Calculations on yttrium niobium selenide (YNbSe4) (space group C2/c, No. 15) (-2% (010) biaxial strain) with r²SCAN yield a longest distance from Nb to its first shell of neighbours of 2.712 Å and a strain normal to the (010) plane of 1.859 %.

With optB86b-vdW, we obtain for PtTe2 (space group P-3m1) (-0.5% uniaxial strain along [11-20]) a volume of 25 Å³/atom. Measurements on unstrained PtTe2 (P-3m1) find a volume of 24.43 Å³/atom (diffraction).